Computed values

formula  space group  case  theory  remark  result  measured
AuO2F6  P-1  -  HSE06+D3(BJ)  -  magnetic moment 0.11 μB per atom  -
Nb4Mo3Pt  Pmmm  -  DFT-PBEsol  -  computed band gap 0.00 eV  -
MgAg₂Zn₃ intermetallic  P6/mmm, No. 191  -  OFR2  -  computed band gap 0.00 eV  -
NaRhGa intermetallic  P4/nmm, No. 129  -  DFT (r2SCAN)  -  formation energy -0.39 eV per atom  -
LuY2Cu  P4/mmm  -  SevenNet-0 (machine-learned potential)  -  bulk modulus 55 GPa  -
silver indium chloride (Ag₂InCl₃)  Immm, No. 71  -  WC  -  computed band gap 1.64 eV  -
R-Nb2O5  C2/m  +2% uniaxial strain along [010], other dimensions held  DFT (r2SCAN)  -  lowest optical phonon at the zone centre (negative if imaginary) 122.1 cm⁻¹; mean electronic relative permittivity 4.748; long-wavelength refractive index (mean over directions) 2.179  unstrained Nb2O5 (B, C2/c): refractive index 2.64 (at 632.8 nm)
Co3Al2B2  Cmmm  -  OFR2  doubtful: it includes the strain energy of another functional's geometry  formation energy -0.41 eV per atom  -
lanthanum oxide  C2/m, No. 12  -  DFT-PBEsol  -  volume 16.0 Å³ per atom  La2O3 (Ia-3): volume 18.62 Å³/atom (diffraction)
Ru₂GeSn  P4/mmm, No. 123  -  DFT-PBEsol  -  volume 14.9 Å³ per atom  -
zirconium silver tin carbide (Zr₄AgSnC₂)  P6̄m2, No. 187  -  DFT (r2SCAN)  -  volume 17.8 Å³ per atom  -
AgCuAl₄ intermetallic  P3m1, No. 156  -  EAM (force field)  -  bulk modulus 95 GPa  -
AlGa₂PBi₂  I4̄m2, No. 119  -  DFT (LDA)  without LO-TO splitting  highest zone-center phonon 333 cm⁻¹  -
SrSi2-type barium disilicide  -  -2% biaxial strain parallel to (111)  DFT (r2SCAN)  -  lowest optical phonon at the zone centre (negative if imaginary) 60.30 cm⁻¹  -
rock-salt MgSe  Fm-3m  -  PET-OMAD-S (machine-learned potential)  -  shear modulus (Hill average) 42.32 GPa; Young's modulus (Hill average) 103.8 GPa; energy relative to the zinc blende structure -52.69 meV/atom; Poisson's ratio (Hill average) 0.226; longitudinal speed of sound in a polycrystal 5.307 km/s; transverse speed of sound in a polycrystal 3.157 km/s  -
Sr₂CdAsSb  Cmc2₁, No. 36  +1% biaxial strain parallel to (010)  DFT-PBEsol  -  energy relative to the unstrained cell 1.509 meV/atom; mean in-plane stress, positive in tension 0.789 GPa  -